Calculated properties

crystal	space group	system	method	remark	result	lab value
titanium nitride TiN	P6_3/mmc	at the lattice parameters of MoN	DFT (PBE)	-	net magnetization 0.14 μ_B/atom	-
gallium sulfide GaS	R3m	at the lattice parameters of GaSe	PBE+D3(BJ)	-	average distance from each atom to its closest neighbor 2.402 Å; S-site bond length averaged over the 3 nearest neighbours 2.402 Å	-
Ge13Si3	Cm	-	PET-OMat-S (machine-learned potential)	-	average volume per atom 23.1 Å³/atom	-
MgY4ScRu2	R-3m	-	PET-OMat-S (machine-learned potential)	-	average volume per atom 22.8 Å³/atom	-
AgGaSeTe	Cc	+1.2% biaxial strain in the (001) plane	DFT (PBEsol)	doubtful: the gap is so narrow that the bands may be inverted	hole eff. mass (directional harmonic avg.) 0.068 m_e	-
TiSe2O6	P2_1/c	(100) in-plane biaxial strain of -1.5%	SevenNet-0 (machine-learned potential)	-	average volume per atom 14.9 Å³/atom	unstrained TiSe2O6 (P21/c): volume 13.75 Å³/atom (diffraction)
InAlO3	R-3c	-	MACE-MPA-0 (machine-learned potential)	-	elastic stiffness constant C44 77.74 GPa; νH 0.370; longitudinal wave velocity of the polycrystalline aggregate 6.277 km s⁻¹; transverse elastic wave velocity in the polycrystal 2.847 km s⁻¹; Debye temperature ΘD from the average sound velocity 439.9 K	-
CoFe intermetallic	Pm-3m	-	DFT (PBE)	doubtful	net magnetization 0.05 μ_B/atom	saturation moment per atom 2.35 μB (CsCl type (B2), atomically ordered)
L12 CuNi3	-	-	SevenNet-0 (machine-learned potential)	without LO-TO splitting	highest phonon wavenumber at q = 0 (without LO–TO splitting) 262 cm^-1	-
PdNi3GeSi3	Pm	-	SevenNet-l3i5 (machine-learned potential)	-	average volume per atom 13.3 Å³/atom	-
zirconium tantalum nitride ZrTa2N3	I4/mmm	-	DFT (r2SCAN)	-	mass per unit volume 12.36 g/cm^3; average distance from each atom to its closest neighbor 2.189 Å; cell parameter a 3.149 Å; c lattice constant 13.42 Å; Ta-site bond length averaged over the 6 nearest neighbours 2.234 Å	-
AlNbRu6	P4/mmm	+1.2% biaxial strain in the (001) plane	DFT (r2SCAN)	-	cell parameter a 3.906 Å; c lattice constant 7.474 Å; mass per unit volume 10.58 g/cm^3; average distance from each atom to its closest neighbor 2.683 Å; smallest first-neighbour distance of niobium 2.743 Å; first-shell Nb bond distance (max.) 2.762 Å	-
FeCo2 intermetallic	P-6m2	(0001) in-plane biaxial strain of +1.2%	PET-OMat-S (machine-learned potential)	-	average volume per atom 10.3 Å³/atom	-
orthorhombic perovskite BaTiO3	-	-	PW91	-	calculated minimum vertical band gap 2.768 eV	BaTiO3 (P4mm): smallest direct gap 3.05 eV (298 K, optical absorption)
aluminum tin oxide Al2SnO5	Cmcm	-	DFT (PBEsol)	-	electron band mass 0.38 m_e	-
In2GaAlSe6	R3	-	PBE+D3	doubtful	DOS near EF (about ±0.2 eV) 0.018 states/eV per atom	-
Nb3MoRu4 intermetallic	Pmmm	at 20 gigapascals	DFT (r2SCAN)	-	cell parameter a 2.913 Å; cell parameter along the b axis 5.845 Å; c lattice constant 6.823 Å; mass per unit volume 11.13 g/cm^3; average distance from each atom to its closest neighbor 2.662 Å; smallest first-neighbour distance of molybdenum 2.646 Å	-
In4B4As3Sb5	Pmm2	+1.5% uniaxial strain along [100]	DFT (r2SCAN)	-	average volume per atom 24.0 Å³/atom	-
Ga3Ge	C2/m	-	DFT (r2SCAN)	-	DOS near EF (about ±0.2 eV) 0.383 states/eV per atom	-
lead titanium tin oxide PbTi2SnO6	P4mm	-	DFT (r2SCAN)	-	hole eff. mass (directional harmonic avg.) 0.516 m_e	-
TiMoIr3Co3	P-4m2	+2% biaxial strain in the (001) plane, other dimensions held	LAK	-	DOS near EF (about ±0.2 eV) 0.550 states/eV per atom; total energy per atom referenced to zero strain 19.00 meV per atom; mean in-plane normal stress in the tension-positive convention 10.92 GPa	-
barium iron chromium fluoride Ba2FeCrF9	P2_1	-	PBE+U	-	largest local spin magnetic moment μ_spin 3.770 μ_B	-
calcium strontium tin oxide CaSrSn2O6	P4/mmm	at 3 gigapascals	DFT (PBEsol)	-	ΔV/V0 -1.778 %	-
GeSi2O6	C222	+2% uniaxial strain along [001]	DFT (PBEsol)	-	first-shell O bond distance (max.) 1.735 Å; mean transverse strain ε_trans -0.863 %	-